Task: estimate the DFT-PBE result for cubic CdS (F-43m).
Answer: formation energy -0.6 eV per atom
Experiment gives CdS (F-43m) a formation enthalpy of -147.6 kJ/mol (powder, 298 K, oxide melt drop solution calorimetry).

Q: What does r2SCAN+rVV10 give for VPtS4 (P2/m)?
A: The density of states at the Fermi level is 0.415 states/eV per atom, the spin polarisation near the Fermi level is 65.75 % and the largest spin moment on one atom is 1.336 μB.

Task: estimate the DFT-PBEsol result for Co3 Ir3 W2 (Amm2).
Answer: net magnetic moment 0.1 μB per atom

Task: estimate the PET-MAD-S 1.6 (machine-learned potential) result for Cd1 Te4 Zn3 (P-43m).
Answer: shear modulus (Hill average) 19.95 GPa, Young's modulus (Hill average) 52.04 GPa, elastic constant C11 61.28 GPa, elastic constant C12 35.89 GPa, elastic constant C44 27.01 GPa and Poisson's ratio (Hill average) 0.304

Q: What does DFT-r2SCAN give for C1 N1 Nb1 Zr1 (Pmm2)?
A: The formation energy is -0.8 eV per atom.

Task: estimate the HSE06@PBE result for Ge1 Mg2 N4 Si1 (Pc).
Answer: calculated smallest direct gap 5.032 eV

Task: estimate the DFT-PBEsol result for Ga2 N5 Sc3 (I4/mmm).
Answer: volume 11 Å³ per atom

Q: What does GW (G0W0@PBE) give for vacancy-ordered double perovskite Rb2SnBr6 (Fm-3m) (+1% biaxial strain in the (110) plane)?
A: The calculated smallest direct gap is 3.321 eV.

Q: What does rev-vdW-DF2 give for O6 Si2 Ti1 (C222) (at 4 GPa)?
A: The volume is 15 Å³ per atom.

Q: What does DFT-PBEsol give for O6 Sn1 Sr2 Ti1 (I4/m) (+1% biaxial strain in the (001) plane) (remark: doubtful)?
A: The hole mass (harmonic mean over directions) is 1.701 m_e.

Task: estimate the MACE-MPA-0 (machine-learned potential) result for Co1 Ge6 Ni1 Ru1 (C2/c).
Answer: formation energy -0.2 eV per atom

Task: estimate the WC result for Cu1 Pt1 (Pm-3m) (at 12 GPa).
Answer: density of states within about 0.2 eV of the Fermi level 1.018 states/eV per atom and mean Fermi velocity 3.283 10⁵ m/s

Q: What does SCAN give for C1 Mn2 Re1 Sn1 (P4/mmm) (+0.5% biaxial strain in the (001) plane)?
A: The net magnetic moment is 1.0 μB per atom.

Task: estimate the DFT-PBEsol result for Al1 Ga1 O6 Sc2 (Cm).
Answer: formation energy -3.0 eV per atom

Task: estimate the Tersoff (force field) result for Ge4 Si1 (Imma) (+1.5% biaxial strain in the (001) plane).
Answer: volume 22 Å³ per atom

Task: estimate the DFT-r2SCAN result for Cd1 S4 Zn3 (P3m1) (+2.4% uniaxial strain along [1-100], other dimensions held).
Answer: hole mass (harmonic mean over directions) 0.538 m_e, energy relative to the unstrained cell 4.068 meV/atom and uniaxial stress, positive in tension 2.555 GPa

Q: What does PET-OMat-S (machine-learned potential) give for C3 Hf1 Ta2 (C2/m) (+1.5% uniaxial strain along [010])?
A: The energy relative to the unstrained cell is 3.447 meV/atom and the uniaxial stress, positive in tension is 6.317 GPa.

Task: estimate the DFT-PBEsol result for Hg1 Se1 Te1 Zn1 (R3m) (-3% biaxial strain in the (10-10) plane).
Answer: volume 28 Å³ per atom

Q: What does DFT-PBEsol give for Cu1 O2 Ti1 (R-3m) (+3% biaxial strain in the (0001) plane)?
A: The lattice constant c is 17.57 Å, the density is 5.215 g/cm³, the mean distance to the nearest neighbour is 1.897 Å, the shortest distance from O to its first shell of neighbours is 1.849 Å, the longest distance from O to its first shell of neighbours is 2.041 Å and the strain normal to the (0001) plane is -1.772 %.

Q: What does DFT-PBEsol give for β-SnTe?
A: The density is 6.573 g/cm³, the mean distance to the nearest neighbour is 3.145 Å, the lattice constant a is 6.290 Å and the mean distance from the Sn site to its 6 nearest neighbours is 3.145 Å.
As measured, it has a density of 6.445 g/cm³ (β, cubic) and a = 6.313 Å (300 K).

Q: What does rev-vdW-DF2 give for N3 Si1 Zr2 (P-3m1)?
A: The volume is 11 Å³ per atom.

Q: What does PBE+D3 give for Hg (P6/mmm)?
A: The density of states within about 0.2 eV of the Fermi level is 0.172 states/eV per atom and the mean Fermi velocity is 10.56 10⁵ m/s.

Q: What does PBE+D3 give for Cu1 O4 Sn2 Zn1 (P4mm) (at 1.5 GPa)?
A: The density of states within about 0.2 eV of the Fermi level is 0.220 states/eV per atom.

Task: estimate the DFT-r2SCAN result for Cd1 Te2 Zn1 (P-4m2) (at 1.5 GPa).
Answer: lattice constant a 4.412 Å, lattice constant c 6.328 Å, density 5.836 g/cm³, mean distance to the nearest neighbour 2.679 Å, shortest distance from Cd to its first shell of neighbours 2.793 Å and longest distance from Cd to its first shell of neighbours 2.793 Å